In experiments on undoped CdSnO3 (Pnma), the optical gap is 3.0 eV (at an unstated temperature).
Task: estimate the AM05 result for Se substituting for O (3-fold site) in CdSnO3 (Pnma) (8.33% Se).
Answer: calculated widest gap in the density of states around E$_F$ 0.237 eV and calculated HOMO-LUMO energy gap ΔE$_{HL}$ 0.237 eV

Q: What does DD-RSH-CAM give for a neutral vacant Y site in YBiO$_2$F$_2$ (#115) (24-atom supercell) (remark: doubtful)?
A: The calculated widest gap in the density of states around E$_F$ is 2.668 eV.

Task: estimate the HSE06+D3(BJ) result for neutral interstitial Hf in ordered HfSnS$_{1.5}$Se$_{2.5}$ (#156) (36-atom supercell).
Answer: calculated widest gap in the density of states around E$_F$ 0.250 eV and calculated HOMO-LUMO energy gap ΔE$_{HL}$ 0.000 eV

Task: estimate the HSE06 result for a neutral vacant Ti site in a sheet of TiGeTe$_4$ (36-atom supercell) (remark: doubtful: the run may have ended in a false, metastable or unconverged electronic or spin state).
Answer: calculated widest gap in the density of states around E$_F$ 0.387 eV and calculated HOMO-LUMO energy gap ΔE$_{HL}$ 0.000 eV

Q: What does PBEsol+U give for a Mg atom occupying a Li lattice site in LiVPO$_5$ (#62) (1 of 4 replaced) (remark: doubtful)?
A: The calculated widest gap in the density of states around E$_F$ is 0.626 eV.

Q: What does r²SCAN give for a S atom occupying a Te lattice site in a sheet of Zr$_3$Se$_4$Te$_2$ (25% S substitution)?
A: The calculated widest gap in the density of states around E$_F$ is 0.422 eV and the calculated HOMO-LUMO energy gap ΔE$_{HL}$ is 0.422 eV.

Task: estimate the GW (G0W0 from r²SCAN) result for Sc substituting for In in wolframite InTaO4 (P2/c) (1 in 4).
Answer: calculated widest gap in the density of states around E$_F$ 5.529 eV and calculated HOMO-LUMO energy gap ΔE$_{HL}$ 5.529 eV

Task: estimate the r²SCAN result for a neutral vacant P site in Al$_5$NP$_4$ (#82) (30-atom supercell).
Answer: calculated widest gap in the density of states around E$_F$ 0.813 eV and calculated HOMO-LUMO energy gap ΔE$_{HL}$ 0.472 eV

Task: estimate the BLYP+D3(BJ)-ATM result for Na substituting for Li in Li6UO6 (R-3m) (16.7% Na).
Answer: calculated widest gap in the density of states around E$_F$ 2.114 eV and calculated HOMO-LUMO energy gap ΔE$_{HL}$ 2.114 eV

As measured, undoped Cu2HgGeS4 (high-temperature orthorhombic, Pmn21) has a band gap of 1.6 eV.
Task: estimate the HSE06 result for a Cd atom occupying a Cu lattice site in stannite-type Cu$_2$HgGeS$_4$ (1 of 8 replaced).
Answer: calculated widest gap in the density of states around E$_F$ 0.865 eV and calculated HOMO-LUMO energy gap ΔE$_{HL}$ 0.000 eV

Q: What does HSE06 give for a neutral vacant S site in PbCd$_2$STe$_2$ (#156) (24-atom supercell)?
A: The calculated widest gap in the density of states around E$_F$ is 0.737 eV and the calculated HOMO-LUMO energy gap ΔE$_{HL}$ is 0.737 eV.

Experimentally, undoped Gd2Ti2O7 (cubic pyrochlore, Fd-3m) has a band gap of 3.5 eV.
Task: estimate the M06-SX result for a Hf atom occupying a Ti lattice site in Gd$_2$Ti$_2$O$_7$ (#227) (1 of 8 replaced) (remark: doubtful: the cells may differ in a second way, such as a distortion that only some of them made, so their differences needn't come from the stated change).
Answer: calculated widest gap in the density of states around E$_F$ 5.213 eV and calculated HOMO-LUMO energy gap ΔE$_{HL}$ 5.213 eV

In the lab, undoped GaTaO4 (P2/c) shows a band gap of 4.61 eV (powder, diffuse reflectance).
Task: estimate the PBEsol result for a Sc atom occupying a Ga lattice site in wolframite-type GaTaO$_4$ (#13) (1 of 4 replaced).
Answer: calculated widest gap in the density of states around E$_F$ 3.500 eV and calculated HOMO-LUMO energy gap ΔE$_{HL}$ 3.500 eV

Task: estimate the r²SCAN result for Re substituting for Ta (site 2 of 2) in SrTa2V2O11 (Cm) (1 in 4).
Answer: calculated widest gap in the density of states around E$_F$ 1.645 eV and calculated HOMO-LUMO energy gap ΔE$_{HL}$ 0.000 eV

Q: What does HSE06 give for Sb substituting for Ge (next to 4 Ge) in GeSi2 (P-3m1) (1 in 16)?
A: The calculated widest gap in the density of states around E$_F$ is 0.738 eV and the calculated HOMO-LUMO energy gap ΔE$_{HL}$ is 0.000 eV.

Task: estimate the SOGGA result for a Pt atom occupying an Ag lattice site in Ag$_2$BiAlS$_4$ (#31) (1 of 8 replaced).
Answer: calculated widest gap in the density of states around E$_F$ 1.123 eV and calculated HOMO-LUMO energy gap ΔE$_{HL}$ 0.000 eV

In the lab, undoped Cu2ZnGeS4 (orthorhombic, Pmn21) shows a band gap of 2.1 eV.
Task: estimate the HSE06 result for a Ga atom occupying a Zn lattice site (GaZn) in wurtzite-stannite Cu2ZnGeS4 (12.5% Ga).
Answer: calculated widest gap in the density of states around E$_F$ 1.485 eV and calculated HOMO-LUMO energy gap ΔE$_{HL}$ 0.000 eV

Task: estimate the HSE06 result for Mg substituting for Be in CsBeCuS2 (Cmme) (1 in 8).
Answer: calculated widest gap in the density of states around E$_F$ 2.909 eV and calculated HOMO-LUMO energy gap ΔE$_{HL}$ 2.909 eV

Experiment gives undoped SrTiO3 (perovskite, I4/mcm) a band gap of 3.26 eV (single crystal, 3 K, optical absorption).
Q: What does HSEsol give for a Na atom occupying a Ti lattice site in antiferrodistortive SrTiO$_3$ (1 of 8 replaced)?
A: The calculated widest gap in the density of states around E$_F$ is 2.728 eV, the calculated HOMO-LUMO energy gap ΔE$_{HL}$ is 0.000 eV, the net spin magnetization integrated over the cell is 3 μ_B and the highest spin moment of any atom is 0.351 μ_B.

Task: estimate the TPSSh result for a neutral vacant Se site in Tl$_2$SeBr$_6$ (#87) (36-atom supercell).
Answer: calculated widest gap in the density of states around E$_F$ 1.793 eV and calculated HOMO-LUMO energy gap ΔE$_{HL}$ 1.793 eV

Q: What does PBEsol give for Al substituting for Ge (site 1 of 6) in Ge3Si (R3m) (1 in 24)?
A: The calculated widest gap in the density of states around E$_F$ is 0.235 eV and the calculated HOMO-LUMO energy gap ΔE$_{HL}$ is 0.000 eV.

Task: estimate the HSE06 result for neutral interstitial H in Sr$_3$P$_2$ (#164) (30-atom supercell).
Answer: calculated widest gap in the density of states around E$_F$ 1.247 eV and calculated HOMO-LUMO energy gap ΔE$_{HL}$ 0.000 eV

Q: What does M06 give for ordered LiBa$_{0.5}$Ca$_{0.5}$P (#164)?
A: The calculated widest gap in the density of states around E$_F$ is 2.141 eV and the calculated HOMO-LUMO energy gap ΔE$_{HL}$ is 2.141 eV.

Task: estimate the M06-SX result for CuRhF$_6$ (#148).
Answer: calculated widest gap in the density of states around E$_F$ 3.314 eV, calculated HOMO-LUMO energy gap ΔE$_{HL}$ 1.486 eV and highest spin moment of any atom 1.188 μ_B